DFT results

| Crystal | Symmetry | System | Functional | Remark | Result | experiment |
|---|---|---|---|---|---|---|
| ordered Ge$_{0.9}$Si$_{0.1}$ | No. 8 | point defect Li$_{i}^{0}$, supercell size: 30 atoms | GFN1-xTB (tight binding) | - | calculated gap between filled and empty levels 0.000 eV | - |
| Ge2AsP | Cm | - | PBE+D3(BJ) | - | lattice constant a 14.96 Å; lattice constant b 3.754 Å; lattice constant c 9.216 Å; density 4.891 g/cm³; mean distance to the nearest neighbour 2.398 Å; β of the conventional cell 98.62 ° | - |
| Li$_{2}$TaSbO$_{6}$ | No. 146 | point defect V$_{Sb}^{0}$, supercell size: 40 atoms | DFT (PBE) | - | net spin moment of the cell 5 μB; largest spin moment on one atom 0.811 μB | - |
| GeBi$_{4}$Te$_{7}$ | No. 164 | point defect V$_{Te}^{0}$ (site 4 of 4), 36-atom simulation cell, with respect to the elemental phases | PET-OMAD-S (machine-learned potential) | doubtful: it includes the strain energy of another functional's geometry | formation energy 1.8 eV | - |
| hafnium tungsten carbide (Hf$_{3}$W$_{3}$C$_{5}$) | No. 8 | point defect B$_{C}$ (site 3 of 3), 6.67% B substitution | DFT (PBEsol) | - | lattice constant a 5.453 Å; lattice constant b 9.400 Å; lattice constant c 5.486 Å; mean distance from the doped site to its 6 nearest neighbours 2.237 Å; change in volume per atom 0.631 % | - |
| InGaSe2 | P3m1 | sheet, 1 layer | PET-OMat-S+D3(BJ) (machine-learned potential) | - | formation energy -0.4 eV/atom | - |
| orthorhombic germanium(II) sulfide | No. 62 | 2D slab, 5-layer | HSE06@PBE | - | calculated smallest direct gap 2.073 eV | bulk GeS (Pnma): smallest direct gap = 1.7 eV (single crystal, 20 K, photoreflectance) |
| palladium ditelluride | No. 164 | point defect Cl$_{Te}$, (0001)-oriented, in-plane biaxial strain of +0.8%, 1 of 18 sites doped | DFT (PBE) | - | substitution energy -0.2 eV | - |
| ordered Cd$_{0.5}$Mg$_{0.5}$Te | No. 122 | - | DFT (PBE) | - | formation energy -0.7 eV/atom | - |
| scandium indium aluminum nitride (ScInAl$_{2}$N$_{4}$) | No. 166 | (11$\bar{2}$0) surface plane, d$_{slab}$ = 7.7 Å | DFT (PBE) | - | surface energy 2.2 J/m2 | - |
| R8 elemental silicon | - | point defect H$_{i}^{0}$, 32-atom simulation cell, with respect to the elemental phases | SevenNet-l3i5 (machine-learned potential) | - | formation energy -1.1 eV | - |
| Pt$_{3}$S$_{2}$Se$_{4}$ | No. 12 | point defect Se$_{S}^{0}$, supercell size: 27 atoms | r2SCAN+rVV10 | - | mean outward shift of the defect site's first shell of neighbours 0.013 Å; largest shift of a host atom 0.041 Å | - |
| hcp yttrium | - | - | MEAM (force field) | - | volume 33 Å³/atom | volume = 33.01 Å³/atom (diffraction) |
| ordered Sn$_{0.25}$Ge$_{0.75}$F$_{2}$ | No. 5 | - | DFT (PBE) | - | electron effective mass 0.87 m_e | - |
| WMoSe$_{2}$S$_{2}$ | No. 156 | - | PBE+D3(BJ) | - | volume 18 Å³/atom | - |
| Bi$_{3}$SbTe$_{6}$ | No. 8 | 2D slab, 1-layer | DFT-LDA | - | electron affinity 4.7 eV | - |
| ordered Ga$_{0.75}$Al$_{0.25}$N | No. 6 | point defect Ge$_{Ga}$ (site 1 of 3), 1-in-12 replacement | DFT-LDA | doubtful: it includes the strain energy of another functional's geometry | substitution energy 2.2 eV | - |
| galena (PbS) | Fm-3m | neutral S vacancy, 32-atom cell | DFT (PBEsol) | - | mean outward shift of the defect site's first shell of neighbours -0.066 Å; largest shift of a host atom 0.066 Å | - |
| barium tin titanium oxide (BaSnTi$_{2}$O$_{6}$) | No. 107 | - | DFT (PBE) | - | lattice constant a 5.441 Å; lattice constant c 9.876 Å; density 5.086 g/cm³; mean distance to the nearest neighbour 2.000 Å; mean distance from Sn to its 4 nearest neighbours 2.310 Å | - |
| titanium molybdenum silicide (TiMoSi$_{2}$) | No. 31 | (1 0 0) surface plane, d$_{slab}$ = 5.9 Å | DFT (PBE) | - | density of states within about 0.2 eV of the Fermi level 0.756 states/eV per atom | - |
| BN | F-43m | (110) surface, 12.7 Å film | DFT (PBEsol) | - | ionization potential 6.7 eV | - |
| lead titanium oxide | No. 6 | point defect Ga$_{Pb}$, 1-in-6 replacement | DFT-LDA | doubtful | net spin moment of the cell 1 μB | - |
| GaAlP2 | R3m | (11-20) surface, 7.8 Å film | DFT (PBEsol) | doubtful: it includes the strain energy of another functional's geometry | surface energy 0.9 J/m2 | - |
| ordered Zr$_{0.5}$Ti$_{0.5}$S$_{2}$ (0 1 0) surface | No. 11 | d$_{slab}$ = 5.6 Å | DFT (PBE) | - | electron affinity 5.6 eV | - |
| tantalum zirconium sulfide (TaZrS$_{4}$) | No. 10 | point defect Ta$_{Zr}^{0}$, supercell size: 24 atoms | r2SCAN+D3(BJ) | - | density of states within about 0.4 eV of the Fermi level 0.384 states/eV per atom | - |
| NiRu3Si8 | Pm-3m | - | DFT (PBEsol) | doubtful: the cell and its end members may not have kept one structure | energy of mixing from NiSi2 and RuSi2 in the Fm-3m structure -40.95 meV/atom | - |
| ordered Mo$_{0.75}$W$_{0.25}$Si$_{2}$ (0 1 0) surface | No. 71 | d$_{slab}$ = 3.9 Å | r2SCAN+rVV10 | - | work function 4.5 eV | - |
| Zn$_{5}$S$_{3}$SeTe | No. 44 | - | r2SCAN meta-GGA | doubtful | hole mass (harmonic mean over directions) 0.492 m_e | - |
| scandium indium nitride (Sc$_{5}$InN$_{6}$) | No. 65 | - | PET-MAD-S 1.6 (machine-learned potential) | - | lowest optical phonon at the zone centre (negative if imaginary) 156.6 cm⁻¹ | - |
| gold indium selenide (AuInSe$_{2}$) | - | point defect V$_{Au}^{0}$ in a sheet, 36-atom simulation cell, with respect to the elemental phases | DFT (PBEsol) | doubtful: it includes the strain energy of another functional's geometry | formation energy -1.0 eV | - |
| copper aluminum telluride (11$\bar{2}$0) surface | No. 166 | d$_{slab}$ = 5.9 Å | r2SCAN meta-GGA | doubtful: it includes the strain energy of another functional's geometry | surface energy 0.6 J/m2 | - |
| B2 cobalt monoaluminide (1 1 0) surface | No. 221 | d$_{slab}$ = 12.0 Å | DFT (PBEsol) | - | density of states within about 0.2 eV of the Fermi level 0.527 states/eV per atom | - |